{"compound": "Fr₂KSbH₂F₄", "space_group": "I4/mmm", "method": "r²SCAN+D4", "remark": "without LO-TO splitting", "highest phonon wavenumber at q = 0 (without LO–TO splitting) [1/cm]": 1198}
{"compound": "LaAuPdIn", "space_group": "R3m", "method": "PBEsol", "remark": "without LO-TO splitting", "highest phonon wavenumber at q = 0 (without LO–TO splitting) [1/cm]": 160}
{"compound": "FeRu₃Ga₁₂", "space_group": "Amm2", "system": "+2.4% biaxial strain parallel to (001)", "method": "PBEsol", "remark": "without LO-TO splitting", "highest phonon wavenumber at q = 0 (without LO–TO splitting) [1/cm]": 337}
{"compound": "magnesium orthosilicate", "space_group": "P3̄m1", "system": "+2% biaxial strain parallel to (0001)", "expt.": "unstrained Mg2SiO4 (Fd-3m): highest zone-centre phonon = 834 cm⁻¹ (Raman)", "method": "r²SCAN+D3(BJ)-ATM", "remark": "without LO-TO splitting", "highest phonon wavenumber at q = 0 (without LO–TO splitting) [1/cm]": 983}